DFT results

Q: What does r2SCAN+U give for CsNi2CoO6 (Cmcm)?
A: The volume is 14.3 Å³ per atom.

Q: What does r2SCAN give for Mn2Fe3Ni3 (R3m)?
A: The volume is 12.0 Å³ per atom.

Task: estimate the r2SCAN result for ScTi13N16 (P4/mmm).
Answer: volume 10.0 Å³ per atom

Q: What does r2SCAN give for Ta8MoGa2Sn (Cccm)?
A: The volume is 17.4 Å³ per atom.

Q: What does optB86b-vdW give for Na4Ba5Pb2Sb4 (P-3m1)?
A: The volume is 34.6 Å³ per atom.

Q: What does r2SCAN give for PdSbAs (P213)?
A: The volume is 20.6 Å³ per atom.

Q: What does r2SCAN give for GaSbO4 (I4_1md)?
A: The volume is 10.8 Å³ per atom.

Task: estimate the r2SCAN result for MgGa2N2 (P3m1).
Answer: volume 12.8 Å³ per atom

Task: estimate the r2SCAN+rVV10 result for Th3O4S (R-3m).
Answer: volume 16.9 Å³ per atom

Q: What does r2SCAN give for CaCdO2 (Fd-3m)?
A: The volume is 13.3 Å³ per atom.

Task: estimate the r2SCAN+rVV10 result for IrCuSb (P6_3/mmc).
Answer: volume 16.1 Å³ per atom

Q: What does r2SCAN+rVV10 give for NaPrSnSeS2 (P3m1)?
A: The volume is 25.9 Å³ per atom.

Q: What does B3LYP give for CaGe3Se4 (Pm)?
A: The volume is 26.8 Å³ per atom.

Task: estimate the r2SCAN+U result for BaCu2O4 (Cmmm).
Answer: volume 15.7 Å³ per atom

Q: What does r2SCAN give for ScZr2N2 (Immm)?
A: The volume is 14.5 Å³ per atom.

Q: What does r2SCAN give for Cu12FeAl3S16 (I-43m)?
A: The volume is 17.8 Å³ per atom.

Task: estimate the r2SCAN+rVV10 result for ordered Hg0.5Cd0.5Te (F-43m).
Answer: volume 34.7 Å³ per atom

Q: What does r2SCAN give for PbSn2O6 (Pbcn)?
A: The volume is 12.5 Å³ per atom.

Task: estimate the r2SCAN+D4 result for Zr2CI2 (R-3m).
Answer: volume 23.4 Å³ per atom

Measurements on BaMg2Bi2 (P-3m1) find a volume of 33.63 Å³/atom (diffraction).
Task: estimate the HSE06+D3 result for BaMg2Bi2 (Pnma).
Answer: volume 31.3 Å³ per atom

Q: What does optB86b-vdW give for NaBi3S4 (C2/m)?
A: The volume is 24.6 Å³ per atom.

Task: estimate the r2SCAN result for AcGe3 (R-3m).
Answer: volume 23.7 Å³ per atom

Task: estimate the rev-vdW-DF2 result for Na2N (Cmm2).
Answer: volume 23.9 Å³ per atom

Task: estimate the r2SCAN result for V4C2P (Cmcm).
Answer: volume 10.7 Å³ per atom

Q: What does r2SCAN give for Sr2InO(OH)3 (P3m1)?
A: The volume is 16.5 Å³ per atom.

Q: What does r2SCAN give for La4LuBiV6O24 (I-4m2)?
A: The volume is 14.7 Å³ per atom.

Task: estimate the r2SCAN result for SrRh2Bi2 (P4/nmm).
Answer: volume 24.1 Å³ per atom

Task: estimate the r2SCAN result for LiSr2ReO6 (I4/m).
Answer: volume 12.2 Å³ per atom

Q: What does vdW-DF-cx give for HfOBr2 (Immm)?
A: The volume is 24.7 Å³ per atom.

Q: What does r2SCAN+rVV10 give for Ba3MgTe2S3 (Imm2)?
A: The volume is 32.2 Å³ per atom.

Task: estimate the r2SCAN+D4 result for As2Te (P-3m1).
Answer: volume 25.1 Å³ per atom

Task: estimate the r2SCAN result for B6TeO12 (R-3).
Answer: volume 12.1 Å³ per atom